DFT results

TiSn2S4Se2 in No. 8 was studied in HSE06+D3, where its calculated direct gap Eg,dir equals 1.494 eV.
Within DFT-HSE06, MgZn2O3 in No. 156 (+1.2% uniaxial deformation along [11-20]) is found to have a calculated direct gap Eg,dir of 2.782 eV. In the lab, MgZn2O3 (alloy, P63mc) shows a band gap of 3.99 eV (film, optical transmission).
Within HISS, C6H8N2Se2 in P21/c (remark: doubtful: the k-mesh, or the interpolation on it, may be too coarse) is found to have a calculated direct gap Eg,dir of 0.508 eV and an orientationally averaged effective hole mass (harmonic average) of 2.645 m_0.
Within DFT-HSE06, ZrGe5N8 in I-4 is found to have a calculated direct gap Eg,dir of 2.780 eV.